Computed values

PET-OMAD-S (machine-learned potential) run on In3Ga2As4Sb [R3m] finished: lowest q = 0 optical phonon frequency ν_opt (minus sign if imaginary) = 13.01 cm-1, directionally averaged lattice thermal conductivity κL at room temperature = 5.710 W m-1 K-1, phonon thermal conductivity perpendicular to the c-axis at room temperature = 6.748 W m-1 K-1, c-axis κ_lat at room temperature = 3.635 W m-1 K-1, κl,avg (300 K, no isotope scattering) = 5.734 W m-1 K-1
LAK run on BNiRh₂Y [P4/mmm, tetragonal], +1% uniaxial strain along [100] finished: near-Fermi-level density of states (DOS, window half-width ≈ 0.2 eV) = 0.061 states/eV per atom
hybrid DFT (HSE06) run on MnRh2Al3 [P4/mmm] (remark: without LO-TO splitting) finished: top zone-centre optical mode = 395 cm-1
r²SCAN+D3(BJ) run on In₂NbO₈Ta [P2, monoclinic] finished: static k value = 18
hybrid DFT (HSE06) run on MgPbSSe [P1, triclinic] (remark: without LO-TO splitting) finished: top zone-centre optical mode = 363 cm-1
hybrid DFT (HSE06) run on rhombohedral LaFeO3 [R-3c] (remark: doubtful) finished: calculated bandgap energy = 1.9 eV
optB86b-vdW run on In₂SSe₂ [R3̄m, rhombohedral] finished: lowest q = 0 optical phonon frequency ν_opt (minus sign if imaginary) = -111.8 cm-1
HISS run on B₂BaO₆SrZn [Cm, monoclinic] finished: calculated bandgap energy = 6.7 eV
DFT (PBEsol) run on Cu₂InTa [Fm3̄m, cubic], on the lattice of TaOs2In finished: lowest q = 0 optical phonon frequency ν_opt (minus sign if imaginary) = 115.7 cm-1
PET-OMAD-S (machine-learned potential) run on Ca₂ClN₂ [C2/c, monoclinic] (remark: without LO-TO splitting) finished: top zone-centre optical mode = 1310 cm-1
AM05 run on K2Rb2SeTe [R3m] finished: one-third of the trace of the high-frequency dielectric tensor = 3.376, long-wavelength index of refraction (isotropic average) = 1.837, linear birefringence (e-ray index minus o-ray index) = 0.001
DFT (PBEsol) run on Ca₂Rh₃Sb [R3̄m, rhombohedral] finished: bulk elastic modulus = 122 GPa
hybrid DFT (HSE06) run on Al₃Ga₂GeLa₆ [C2, monoclinic] finished: E_f = -0.7 eV per atom
r²SCAN+SOC run on HfNZr [Cmmm, orthorhombic] finished: calculated bandgap energy = 0.0 eV
r²SCAN-L run on NbCuAg [P63/mmc] finished: E_f = 0.2 eV per atom
DFT (r2SCAN) run on CuLaS₃Sn [P2₁/m, monoclinic], -2% biaxial strain in the (001) plane (remark: doubtful: it relaxed to a cell whose proportions differ from the given one's by over 8%) finished: lowest q = 0 optical phonon frequency ν_opt (minus sign if imaginary) = 48.34 cm-1, one-third of the trace of the high-frequency dielectric tensor = 7.403, long-wavelength index of refraction (isotropic average) = 2.721
PBE0 run on MgPb4S5 [R-3m] finished: calculated Eg^dir = 1.639 eV
DFT (r2SCAN) run on Au₂Cl₃Na [I4/mmm, tetragonal], on the lattice of NaAg2Cl3 finished: average distance from each atom to its closest neighbor = 2.756 Å, ⟨d⟩ from the Au site to its 6 NNs = 2.775 Å
OFR2 run on FeHgNNi₂ [P4/mmm, tetragonal], on the lattice of FeNi2ZnN (remark: doubtful: a control may not isolate what it is meant to, or may not be quite as described) finished: near-Fermi-level density of states (DOS, window half-width ≈ 0.2 eV) = 0.773 states/eV per atom, spin polarization near EF = -45.19 %, largest atomic spin magnetic moment = 2.146 μB
PET-OMAD-S (machine-learned potential) run on AlAsGaSb [P3m1, trigonal] finished: E_f = -0.2 eV per atom
DFT (r2SCAN) run on MnAl [Pm-3m], +1.6% biaxial strain in the (110) plane finished: net spin moment = 1.7 μB/atom
vdW-DF-C09 run on Mn₂NbV [Fm3̄m, cubic] finished: mean atomic volume = 13 A^3/atom
DFT (PBEsol) run on As₄Ga₃In [Pm, monoclinic], on the lattice of InGa3P4 finished: calculated bandgap energy = 0.5 eV; vs lab value: In0.25Ga0.75As (alloy, F-43m): band gap = 1.18 eV (film, strained on GaAs, optical measurement)
SevenNet-0 (machine-learned potential) run on NiWO4 [P2/c], +2% biaxial strain in the (001) plane (remark: not the ground state; without LO-TO splitting) finished: top zone-centre optical mode = 815 cm-1; vs lab value: unstrained NiWO4 (P2/c): highest zone-centre phonon = 887 cm⁻¹ (powder, Raman scattering)
TM run on AgBTe₂ [C2/m, monoclinic] finished: near-Fermi-level density of states (DOS, window half-width ≈ 0.2 eV) = 0.296 states/eV per atom
TM run on GeTi [P6₃/mmc, hexagonal] finished: E_f = -0.5 eV per atom
TASK run on Ag₂CaS₂ [P3̄m1, trigonal] finished: hole conductivity effective mass (directional harmonic mean) = 0.873 m₀
DFT-LDA run on Ge₄Ta₃TiZr₄ [I4̄2m, tetragonal] finished: E_f = -0.7 eV per atom
DFT (PBEsol) run on HgSTe₄Zn₄ [R3m, rhombohedral] finished: lowest q = 0 optical phonon frequency ν_opt (minus sign if imaginary) = 19.64 cm-1
vdW-DF-C09 run on MoTi₄ [I4/m, tetragonal] finished: near-Fermi-level density of states (DOS, window half-width ≈ 0.2 eV) = 1.567 states/eV per atom
SevenNet-0 (machine-learned potential) run on Zr2Co2FeNi [C2/m] finished: lowest q = 0 optical phonon frequency ν_opt (minus sign if imaginary) = 86.76 cm-1
MACE-MPA-0 (machine-learned potential) run on Ir₂MoTa [Pmmm, orthorhombic] finished: E_f = -0.4 eV per atom